Compound; Symmetry; System; Functional; Remark; Computed Eg^dir [eV]; experiment
PbSe; -; sheet, -1% uniaxial strain in its plane, at right angles to a shortest lattice vector; HSE06; -; 1.658; -
BiSb3S6; -; sheet; LDA; -; 0.984; -
Cd2SSe; P4/mmm; +1.6% uniaxial strain along [001], other dimensions held; r2SCAN+D4; doubtful: the gap is so narrow that the bands may be crossed or inverted; 1.079; -
hexagonal gallium nitride; -; same cell size and shape as AlN; HSEsol; -; 3.713; unstrained GaN (P63mc): band gap = 3.42 eV (direct)
wurtzite indium phosphide; -; -; GW (G0W0 from PBE); -; 1.056; InP (P63mc): band gap = 1.42 eV (nanostructure, 300 K, photoluminescence)
AuKLi2O2; I4mm; -; HSE06@PBE; -; 4.515; -
Cs2F4Hg; I4/mmm; -; PBE; -; 3.457; -
Sc2GaN3; P-3m1; -; PBE; -; 1.995; -
InGa2AlAs4; P-4m2; -3.6% uniaxial strain along [100], other dimensions held; HSE06@PBE; -; 1.172; -
ordered Ga0.625In0.375N; P3m1; -; r2SCAN; -; 0.742; -
Cl12Cs4LiNaSb2; I4/mmm; ε_[001] = -3%, uniaxial; RPBE; -; 1.252; -
Al2GaInO6; P-3m1; biaxial ε∥ = -0.8%, (0001) plane; LDA; -; 2.626; -
Ba2BiO6Ta; I4/m; ε_[001] = +2.4%, uniaxial; HSE06@PBE; -; 3.815; Ba2BiO6Ta (R-3): band gap = 3.2 eV (film, 40 nm, optical absorption)
zinc-blende gallium arsenide; F-43m; -; PBE; -; 0.469; band gap = 1.42 eV (sphalerite, 298 K)
ordered Ga1.5Al0.5O3; R3; biaxial ε∥ = +2%, (0001) plane; GW (G0W0 from PBE); -; 4.496; Ga1.5Al0.5O3 (alloy, monoclinic beta, C2/m): band gap = 5.15 eV (film, XPS energy loss onset)
tungsten disulfide (WS2); P63/mmc; biaxial ε∥ = +3.6%, (0001) plane; GFN1-xTB (tight binding); -; 1.613; WS2 (P63/mmc): smallest direct gap = 1.97 eV (roughly, as the A exciton's energy, at an unstated temperature, by spectroscopic ellipsometry, on exfoliated multilayer flakes)